DFT results

crystal	symmetry	experiment	method	result
Co3V	P63/mmc	-	hybrid DFT (HSE06)	energy of formation -0.03 eV/atom
half-Heusler titanium cobalt antimonide	-	transverse speed of sound 3.237 km/s, Debye temperature 416 K (polycrystal, from elastic constants, from speeds of sound)	DFT (r2SCAN)	transverse speed of sound 3.34 km/s; Debye temperature 432 K